Computed values

Pd3Gd (space group Pm-3m, no. 221), pH: 1 | a Pourbaix diagram (r²SCAN, with tabulated energies of ions and oxides) | driving force to decompose in water at pH 1 and 0.6 V 1.36 eV per atom | share of its atoms other than O and H that dissolve or leave as gas at pH 1 and 0.6 V 25 % | volume of the solids with oxygen that it turns into at pH 1 and 0.6 V, over its own 0.0